Calculated properties

According to HSE06+D3(BJ), tetradymite-type Sb2SeTe2 in R-3m (+2.25% shear strain between [1-100] and [0001]) (remark: doubtful: the gap is so narrow that the bands may be crossed or inverted) has a theoretical electronic band gap of 0.1 eV. Experimentally, unstrained Sb2SeTe2 (R-3m) has a band gap of 0.34 eV (296 K, optical transmission).
At the DFT (PBEsol) level, Zn6TeS4Se in Cm shows a formation energy of -0.7 eV/atom.